[DFT-HSE06] GaAlB2P4 (Amm2): computed VBM–CBM gap = 1.5 eV
[DFT-r2SCAN] LiSe2 (P21/c): frequency of the lowest Γ-point optical mode (negative values denote imaginary frequencies) = -53.89 1/cm
[DFT-PBEsol] TaMo2SiC4 (P3m1) (remark: without LO-TO splitting): top zone-centre optical mode = 733 1/cm
[DFT-HSE06] chalcopyrite AgAlS2: ΔEf = -0.9 eV/atom
[DFT-r2SCAN] Mg2Cd5STe6 (R3m): computed smallest valence-to-conduction band gap at the same k-point = 0.909 eV
[DFT-r2SCAN] CaNiF6 (R-3): ΔEf = -2.7 eV/atom
[DFT-PBEsol] Rh2CuAl3 (P-3m1) (remark: without LO-TO splitting): top zone-centre optical mode = 322 1/cm
[DFT-r2SCAN] L1₂-ordered Pt3Ag, +0.8% uniaxial strain parallel to [001] (remark: doubtful): density of electronic states g(E) within roughly 0.2 eV on either side of the Fermi level = 0.884 states/eV per atom
[PET-OMat-S (machine-learned potential)] CGe3 (P-4m2): Hill-averaged shear modulus GH = 50.78 GPa, E_Hill = 128.6 GPa, single-crystal elastic constant C11 = 143.9 GPa, single-crystal elastic constant C12 = 66.52 GPa, single-crystal elastic constant C13 = 66.34 GPa, single-crystal elastic constant C33 = 139.2 GPa
[DFT-r2SCAN] Cs2AcLaS4 (P2/m) (remark: doubtful): directional harmonic mean hole mass ⟨1/mh*⟩⁻¹ = 1.736 m₀
[DFT-HSE06] K2CaH3F (Immm), under biaxial strain of -1% in the (001) plane (remark: without LO-TO splitting): top zone-centre optical mode = 1300 1/cm
[DFT (LDA)] HfZrCu (P4/nmm) (remark: doubtful: it includes the strain energy of another functional's geometry): ΔEf = -0.1 eV/atom
[HISS+SOC] SrNiSeO6 (P312), cell parameters taken from SrNiTeO6: computed smallest valence-to-conduction band gap at the same k-point = 3.673 eV
[PET-MAD-S 1.6 (machine-learned potential)] Cu2Si (Cmcm): Hill-averaged shear modulus GH = 30.81 GPa, E_Hill = 85.81 GPa, energy relative to the P-62m phase = 18.53 meV per atom, Voigt-Reuss-Hill Poisson ratio ν_VRH = 0.393, polycrystalline longitudinal sound velocity = 4.913 km s⁻¹, polycrystalline transverse sound velocity = 2.066 km s⁻¹
[r2SCAN+SOC] Ga6N2P2SbAs (P1), cell parameters taken from Al6N2P2SbAs: density of electronic states g(E) within roughly 0.4 eV on either side of the Fermi level = 0.044 states/eV per atom
[DFT (LDA)] MnTe (P63mc), cell parameters taken from CdTe: maximum local spin moment = 4.865 μ_B [lab value: unstrained MnTe (hexagonal NiAs type, P63/mmc): ordered moment = 4.8 μB (for Mn, neutron diffraction)]